{"compound": "CsSc(SeO3)2", "space_group": "Pnma", "method": "optB86b-vdW", "ΔE_f [eV per atom]": -1.87}
{"compound": "Ba3P3O10Cl", "space_group": "Pca21", "method": "BEEF-vdW", "length of lattice vector a [Å]": 14.518, "lattice parameter b [Å]": 5.692, "lattice constant c [Å]": 14.435, "experiment": "a = 14.277, b = 5.597, c = 14.159 Å (293 K, diffraction, on the paper's own axes)"}
{"compound": "NbSe3", "space_group": "P21/m", "method": "vdW-DF-cx", "isotropic shear modulus [GPa]": 27.6, "tensile modulus (isotropic) [GPa]": 69.6, "isotropic transverse contraction ratio": 0.258, "elastic stiffness constant C11 [GPa]": 59.5, "elastic stiffness constant C12 [GPa]": 20.3, "elastic stiffness constant C13 [GPa]": 30.0, "experiment": "Young's modulus 250 GPa (298 K, along chain axis, vibrating reed)"}
{"compound": "1T-TiSe2", "space_group": "P-3m1", "method": "r2SCAN+D4", "elastic stiffness constant C33 [GPa]": 34.1, "elastic stiffness constant C44 [GPa]": 11.4, "elastic stiffness constant C66 [GPa]": 45.4, "experiment": "C33 39 GPa, C44 14.3 GPa, C66 39 GPa (trigonal, single crystal, inelastic neutron scattering)"}